First-principles data

orthorhombic Zn₁₂Ru₃Fe in Amm2, #38 | DFT (PBEsol) | mean atomic volume 13.1 Å³/atom
monoclinic AuAgNb₁₀ in C2/m, #12 | PET-MAD-S 1.6 (machine-learned potential) | mean atomic volume 17.9 Å³/atom
Zr6AlO in R-3 | DFT (PBEsol) | mean atomic volume 19.2 Å³/atom
cubic AlAgPdHf in F-43m, #216 | rev-vdW-DF2 | mean atomic volume 17.0 Å³/atom
tetragonal NiMoTi₂ in P4/mmm, #123 | DFT (PBEsol) | mean atomic volume 14.2 Å³/atom
monoclinic ordered Mg₁.₅Cd₀.₅Hf₂Pt₃ in Pm, #6 | HSE06 hybrid DFT | mean atomic volume 18.7 Å³/atom
monoclinic Sc₃AsTe in P2₁/m, #11 | PET-MAD-S 1.6 (machine-learned potential) | mean atomic volume 22.6 Å³/atom
BaCaAg2S2F2 in P4mm | DFT (PBEsol) | mean atomic volume 18.3 Å³/atom
orthorhombic NiSrBaO₄ in Cmcm, #63 | PET-OMat-S (machine-learned potential) | mean atomic volume 14.5 Å³/atom
triclinic NiMo₂W₂ in P1, #1 | PET-OMat-S (machine-learned potential) | mean atomic volume 15.1 Å³/atom
orthorhombic TaCuRb₂S₄ in Fddd, #70 | r2SCAN meta-GGA | mean atomic volume 28.6 Å³/atom; vs observed: volume = 28.19 Å³/atom (diffraction)
monoclinic Ga₄InPN₃Sb in Cm, #8 | r2SCAN meta-GGA | mean atomic volume 16.6 Å³/atom
tetragonal HfCs₂Cl₅I in I4mm, #107 | PET-OMat-S+D3(BJ) (machine-learned potential) | mean atomic volume 34.1 Å³/atom
tetragonal IrYSi₃ in I4mm, #107 | r2SCAN meta-GGA | mean atomic volume 17.0 Å³/atom
triclinic KSO₄ in P-1, #2 | vdW-DF-cx | mean atomic volume 14.4 Å³/atom; vs observed: volume = 14.60 Å³/atom (diffraction)
orthorhombic Sn₄Mn₄Y₂La in Immm, #71 | DFT (PBEsol) | mean atomic volume 21.4 Å³/atom
monoclinic AlIn₂ in C2/c, #15 | r2SCAN meta-GGA | mean atomic volume 23.3 Å³/atom
monoclinic GaAlCu₃Y₂ in Cm, #8 | GAM | mean atomic volume 18.6 Å³/atom
O3-NiO₂ | HSE06+D3 | mean atomic volume 10.1 Å³/atom
Ti3Ni4Bi4 in I-42m | SevenNet-0+D3(BJ) (machine-learned potential) | mean atomic volume 19.3 Å³/atom
tetragonal AgMgRbTe₂ in I-4m2, #119 | HSE06 hybrid DFT | mean atomic volume 32.6 Å³/atom
tetragonal ordered Hg₀.₅Mg₀.₅Se in I-42d, #122 | DFT (PBEsol) | mean atomic volume 27.5 Å³/atom
hexagonal In₃Pd₂RuMg₃ in P-62m, #189 | DFT (PBEsol) | mean atomic volume 18.2 Å³/atom
orthorhombic BiSc₈SbTe₆ in Fmm2, #42 | DFT (PBEsol) | mean atomic volume 25.0 Å³/atom
tetragonal Rh₂SmB₂C in I4/mmm, #139 | PET-OMat-S (machine-learned potential) | mean atomic volume 12.6 Å³/atom
tetragonal CaBaSb in P4/nmm, #129 | r2SCAN+D3(BJ)+SOC | mean atomic volume 36.4 Å³/atom
cubic PuAs in Fm-3m, #225 | DFT (PBEsol) | mean atomic volume 23.9 Å³/atom
YAlN2 in P4/mmm | HSE06 hybrid DFT | mean atomic volume 11.9 Å³/atom
orthorhombic ordered TiAuAl₀.₅In₀.₅ in Amm2, #38 | r2SCAN meta-GGA | mean atomic volume 17.4 Å³/atom
Y2Te3 in Fddd | DFT (PBEsol) | mean atomic volume 33.4 Å³/atom
orthorhombic SnPtSe in Pca2₁, #29 | PET-OMat-S (machine-learned potential) | mean atomic volume 21.4 Å³/atom
LiAuBr2 in R-3m | DFT (PBEsol) | mean atomic volume 25.8 Å³/atom